Computed values

crystal; symmetry; method; remark; volume [Å³/atom]; experimental value
magnetoplumbite-type Fe₁₂BaO₁₉; -; HSE06; -; 11; volume 10.75 Å³/atom (diffraction)
TiRu₂Si; Fm3̄m; PBE+D3; -; 13; -
Pb₂V₂O₁₁Se₂; P1̄; PBE0; -; 14; volume 14.04 Å³/atom (293 K, diffraction)
β-Na₂S₂; P6₃/mmc; r²SCAN0; -; 22; Na2S2 (R-3m): volume 26.23 Å³/atom (diffraction)
cubic RbBH₄; F4̄3m; revPBE; -; 16; -
LaAu; Pnma; LDA; -; 26; -
defect chalcopyrite ZnGa2S4; I-4; optB86b-vdW; -; 21; -
MnPb₂O₄; P4̄2₁c; LDA; -; 14; volume 14.98 Å³/atom (diffraction)
löllingite-type RuAs₂; -; HSEsol; -; 16; volume 16.61 Å³/atom (diffraction)
alpha-CdSO4; Pmn21; vdW-DF-cx; -; 12; volume 12.12 Å³/atom (diffraction)
tetragonal RhTi; -; RPBE; -; 15; volume 14.95 Å³/atom (diffraction)
Al₂SiO₆H₂; Pnma; optB88-vdW; -; 8; -
In₄Se₃; Pnnm; AM05; -; 27; -
C15 Al₂Ca; Fd3̄m; B3LYP; -; 22; volume 21.49 Å³/atom (diffraction)
alpha-Sr; -; optB86b-vdW; -; 52; volume 56.32 Å³/atom (diffraction)
MnPSe3; R-3; r²SCAN+D3; D3 may have made this false; 23; -
rutile SnO2; P42/mnm; rev-vdW-DF2; -; 12; volume 11.92 Å³/atom (diffraction)
NaV2O4; C2/c; vdW-DF2; -; 12; volume 11.58 Å³/atom (293 K, diffraction)
HgGdCsSe₃; Cmcm; optB86b-vdW; -; 31; volume 30.58 Å³/atom (153 K, diffraction)
rock-salt LiCl; Fm-3m; r²SCANh; -; 17; volume 17.00 Å³/atom (diffraction)
Bi₂Pb₃S₆; Cmcm; LDA; -; 25; volume 25.89 Å³/atom (diffraction)
Pt₃Nb; P2₁/m; LDA; -; 15; volume 15.35 Å³/atom (diffraction)
β-GaLiO₂; -; PBE; -; 11; volume 10.75 Å³/atom (diffraction)
Ta₅Ge₃; I4/mcm; optB88-vdW; -; 17; -
orthorhombic BaBr₂; Pnma; HSE06; -; 35; volume 33.90 Å³/atom (diffraction)
InGdBa₂Te₅; Cmc2₁; HSE06+D3; -; 34; volume 35.32 Å³/atom (153 K, diffraction)
wurtzite-derived Zn₂PN₃; -; PBE; -; 11; -
alpha-Bi₂Te₃; -; r²SCAN; -; 37; volume 33.87 Å³/atom (diffraction)
KNb3O8; Cmcm; HSE06; -; 15; volume 14.91 Å³/atom (diffraction)
wolframite-type MgWO4; P2/c; MS2; -; 11; volume 11.00 Å³/atom (diffraction)
perovskite TiYO₃; -; SCAN; -; 11; volume 11.47 Å³/atom (127 K, diffraction)
Mn5Si3-type Zr₅Si₃; -; RPBE; -; 20; volume 18.71 Å³/atom (diffraction)